DFT results

trigonal Cd₂Au₃PdCa₂ (space group P3m1) by LAK -> density of electronic states g(E) within roughly 0.2 eV on either side of the Fermi level 0.351 states/eV per atom
Ba3PbW2O6F8 (space group P1) by r²SCAN (remark: doubtful) -> conduction-band effective mass 2.03 mₑ
tetragonal InRh₂Np₂ (space group P4/mbm) by WC+SOC -> density of electronic states g(E) within roughly 0.2 eV on either side of the Fermi level 2.291 states/eV per atom, largest on-site spin moment 2.706 μB
orthorhombic Hf₄CN (space group Cmmm) by r²SCAN -> V/N 15.7 Å³/atom
tetragonal PdFr₂F₅ (space group P4/mmm) by PET-MAD-S 1.6 (machine-learned potential) -> Voigt–Reuss–Hill shear modulus 15.70 GPa, Young's modulus (Voigt–Reuss–Hill average) 40.28 GPa, elastic stiffness constant C11 46.78 GPa, elastic stiffness constant C12 8.07 GPa, elastic stiffness constant C13 24.92 GPa, elastic stiffness constant C33 100.9 GPa
Lu2Pt (space group Pnma) by GGA-PBEsol -> density of electronic states g(E) within roughly 0.4 eV on either side of the Fermi level 0.847 states/eV per atom
tetragonal Pd₇Mo (space group I4/mmm), -2.25% (100) biaxial strain by MEAM (force field) -> strain energy per atom 8.675 meV atom⁻¹, ⟨σ_∥⟩ (tension positive) -4.457 GPa
Sr3Ir7Cu2 (space group R-3m), at 2.5 GPa by mBEEF (remark: doubtful) -> density of electronic states g(E) within roughly 0.4 eV on either side of the Fermi level 0.979 states/eV per atom
Fe3Pd5 (space group P4/mmm) by PET-OMat-S (machine-learned potential) -> K_0 138 GPa
orthorhombic NbHf₂Sb (space group Ama2) by v2-sregTM -> density of electronic states g(E) within roughly 0.2 eV on either side of the Fermi level 1.151 states/eV per atom
dehydroxylated pyrophyllite (Al₂Si₄O₁₁) by HSE06+D3 -> unit-cell edge length a 5.188 Å, cell length b 5.190 Å, cell length c 9.564 Å, D_calc 2.559 g/cc, average nearest-neighbor distance 1.626 Å; vs measured: a = 5.191 Å (powder X-ray diffraction, on the paper's own axes)
GeSi7C2 (space group Imm2), on the lattice of SnSi7C2 by HSE -> calculated band gap 0.00 eV
Fe2Pt (space group C2/m) by BEEF-vdW (remark: doubtful: the cells may differ in a second way, such as a distortion that only some of them made, so their differences needn't come from the stated change) -> density of electronic states g(E) within roughly 0.2 eV on either side of the Fermi level 0.824 states/eV per atom, spin polarization around the Fermi energy -61.66 %
cubic ZnBa₂SeO₆ (space group Fm3̄m), -1.2% uniaxial deformation along [001] by HSE -> V/N 12.6 Å³/atom
orthorhombic BiAlS (space group Pnma) by r²SCAN -> enthalpy of formation -0.63 eV per atom
orthorhombic GaPt₄Fe₃ (space group Pmmm) by LDA -> enthalpy of formation -0.27 eV per atom
In2O3 (space group Pbcn) by r²SCAN -> conduction-band effective mass 0.17 mₑ; vs measured: In2O3 (Ia-3): electron mass 0.3 m_e (crystalline)
TaNb5W4Co2 (space group I4mm) by r²SCAN (remark: doubtful: a missing or small moment may come from starting with too little spin, or none) -> enthalpy of formation 0.01 eV per atom
body-centered cubic SF₆, under 4 GPa pressure by GW (G0W0 from HSE06) -> calculated band gap 13.36 eV
trigonal Zn₃Hg₃S₄Te₂ (space group P3m1) by GGA-PBEsol (remark: without LO-TO splitting) -> top zone-centre optical mode 321 cm⁻¹
La2Y2In2O (space group I4/mmm) by HSE -> elastic stiffness constant C33 103.5 GPa, elastic stiffness constant C44 30.43 GPa, Voigt-Reuss-Hill Poisson ratio ν_VRH 0.233, polycrystalline longitudinal elastic wave velocity v_l 4.365 km/s, isotropic aggregate V_S 2.574 km/s, θ_D from the mean sound velocity 281.4 K
rhombohedral Zr₂Hf₂C₃O (space group R3̄m), under 15 GPa pressure by GGA-PBEsol -> K_0 294 GPa
tetragonal Ag₂SrS₂ (space group I4₁/amd), +0.75% uniaxial deformation along [100] by r²SCAN -> harmonic mean of the directional hole effective masses 0.515 mₑ, strain energy per atom 0.189 meV atom⁻¹, σ (uniaxial, tension positive) 0.423 GPa
tetragonal NbScP₂ (space group P4/mmm) by HSE -> calculated band gap 0.00 eV
tetragonal Ni₆IrFe (space group P4/mmm) by LDA -> lowest zone-center optical phonon frequency (negative if imaginary) 129.3 cm⁻¹
tetragonal MoLiKO₄ (space group I4̄) by HSE -> enthalpy of formation -2.15 eV per atom
orthorhombic Ga₄ZnMgO₈ (space group Amm2) by mBJ -> conduction-band effective mass 0.33 mₑ
cubic NiGe₂ (space group Fm3̄m) by GGA-PBEsol -> lowest zone-center optical phonon frequency (negative if imaginary) 185.2 cm⁻¹
triclinic Mn₂VTiS₈ (space group P1̄), P1̄-type order, 33% pairs of dissimilar atoms by r2SCAN+rVV10 -> enthalpy of formation -1.10 eV per atom
trigonal TiCdN₂ (space group P3m1), lattice parameters set to ZnTiN₂ values by r²SCAN -> harmonic mean of the directional hole effective masses 0.428 mₑ
monoclinic Mo₂As₃ (space group C2/m), +2% uniaxial deformation along [001] by vdW-DF-cx -> calculated band gap 0.00 eV
tetragonal Zn₄O₃S (space group I4̄2m), -0.8% uniaxial deformation along [110] by HSE -> calculated band gap 2.28 eV